DFT results

Compound  Symmetry  Case  observed  Functional  Remark  Result
monoclinic RuInO4  P2_1/c  -  -  r2SCAN+DMFT at 600 K with a fixed double counting, paramagnetic  -  DMFT bandgap Eg in the PM phase 0.0 eV; equal-time local moment from DMFT 2.216 Bohr magnetons; long-lived local magnetic moment (DMFT) 1.68 Bohr magnetons
tetragonal RuLi4H5  I4/m  -  -  PBEsol  -  magnetic moment 0.0 μB per atom
HfCuSn  P63mc  -  -  r²SCAN  -  calculated density 10.91 g cm⁻³; energy above the lowest-energy combination of other phases -13 meV atom⁻¹; cohesion energy 4.81 eV/atom; density of states at the Fermi level 0.33 per eV per atom
AgMg2AlSe4  Pmn21  (230) surface  -  r²SCAN  -  E_surf 0.4 J/m^2
SbB3O6  C2  -  -  r²SCAN  -  volume 11 Å3/atom
Hf3V2Ga6  Pmmn  -  -  r²SCAN  -  bulk modulus B0 123 GPa
rhombohedral Fe3MnMg2  R-3m  -  -  r²SCAN  -  formation energy per atom 0.2 eV/atom
tetragonal AuLaSb2  P4/nmm  NSP calculation  -  r2SCAN+rVV10  -  calculated density 9.23 g cm⁻³; cohesion energy 4.28 eV/atom; density of states at the Fermi level 0.262 per eV per atom
rhombohedral MoLa3O6  R-3  -  -  r2SCAN+U  the magnetic order is undecided  magnetic moment 0.0 μB per atom
LiSr3RuO6  R-3c  (01-12) surface  -  r²SCAN  -  VBM depth below vacuum 3.0 eV
monoclinic Be2Si2As3P  C2  -  -  the RPA on formation and cohesion (on r2SCAN's orbitals)  -  E_coh (RPA) 3.74 eV/atom
orthorhombic silicon monoselenide (SiSe)  Pnma  (011) facet  -  r2SCAN+rVV10  -  E_surf 0.2 J/m^2
c-boron arsenide  -  -  -  diffusion Monte Carlo on cohesion (with LDA's fixed nodes)  -  E_coh (DMC) 4.64 eV/atom
Ti15VO24  P1  -  -  r2SCANh  -  formation energy per atom -3.2 eV/atom
orthorhombic Sc4SiS2  Cmc2_1  -  -  r²SCAN  -  volume 19 Å3/atom
olivine-type Mn2SiS4  -  -  Mn2SiS4 (phase not stated): density = 3.11 g/cm³ (orthorhombic)  r²SCAN  -  calculated density 3.21 g cm⁻³; energy above the lowest-energy combination of other phases -6 meV atom⁻¹; cohesion energy 4.24 eV/atom
tetragonal Al3AgAs2Te2  P-4m2  -  -  DD-RSH-CAM with spin-orbit coupling  -  calculated bandgap energy 1.7 eV
ScSbTe3  Pnma  -  -  r2SCAN+rVV10  -  magnetic moment 0.0 μB per atom
monoclinic magnesium pyrovanadate (Mg2V2O7)  C2/c  -  -  r²SCAN  -  bulk modulus B0 59 GPa
monoclinic Zn2CuNaF7  C2/c  -  -  r2SCAN+U+rVV10  the magnetic order is undecided  magnetic moment 0.0 μB per atom
tetragonal zinc thiogallate (ZnGa2S4)  P-42m  -  -  AFQMC on the volume (with the RPA's size correction)  -  B0 (AFQMC) 63.5 GPa; V_AFQMC 20.54 Å3/atom; AFQMC volume correction -0.9 %
hexagonal Mn5Ge3  P6_3/mcm  -  band gap = 0 eV (metallic, no gap)  PBEsol+DMFT at 600 K with a fixed double counting, paramagnetic  -  DMFT bandgap Eg in the PM phase 0.0 eV; highest DMFT-calculated instantaneous local moment along the quantization axis 3.41 Bohr magnetons; maximum persistent local magnetic moment along one axis in the paramagnetic state (DMFT) 3.18 Bohr magnetons
Y2Pd12Ge7  P-3  (21-30) surface  -  r²SCAN  -  electron work function 4.1 eV
monoclinic W2VCrO8  C2/m  -  -  r2SCAN+U  -  bulk modulus B0 243 GPa
tetragonal GaHg2CuS4  I-42m  -  -  HSE06  -  magnetic moment 0.0 μB per atom
Sr2V3O9  Cc  -  -  r2SCAN+U  -  modulus of rigidity (G) 40 GPa; E-modulus 104 GPa
dimorphite (As4S3)  Pnma  -  -  r2SCAN+rVV10  -  modulus of rigidity (G) 6 GPa; E-modulus 16 GPa
monoclinic CrAlCl6  C2  -  -  HSE06  -  calculated smallest valence-to-conduction band separation at the same k-point 4.17 eV
monoclinic AlFe3Mn  P2_1/c  -  -  r²SCAN  -  bulk modulus B0 123 GPa
tetragonal Ti2Ca2SrO7  I4/mmm  -  -  r²SCAN  -  volume 12 Å3/atom
α-cesium monoantimonide(012) slab  -  -  -  r²SCAN  -  E_surf 0.2 J/m^2
HfZrSb  Pnma  (102) surface  -  r²SCAN  -  E_surf 1.6 J/m^2